Simulation summary

* Cs3MnCl5 (I4/mcm), neutral Cs vacancy defect (10-fold site), 36-atom cell: r²SCAN average outward displacement of the defect's nearest neighbors 0.255 Å, largest displacement of a host atom 0.274 Å
* molybdenum(IV) telluride (MoTe2) (P-6m2), atomically thin sheet, 3 layers: HISS+SOC (remark: doubtful) CBM depth below vacuum 3.91 eV; vs observed: MoTe2 (P63/mmc): electron affinity 4.14 eV (film, 5.6 nm, UPS valence edge combined with the Tauc gap)
* MgY4In3, (100) film, about 10 Å thick ({110} on the underlying cubic axes), with Pb for the outermost In: HSE06 WF 3.69 eV
* InAl2As3 (Cc): PBEsol formation enthalpy -0.35 eV/atom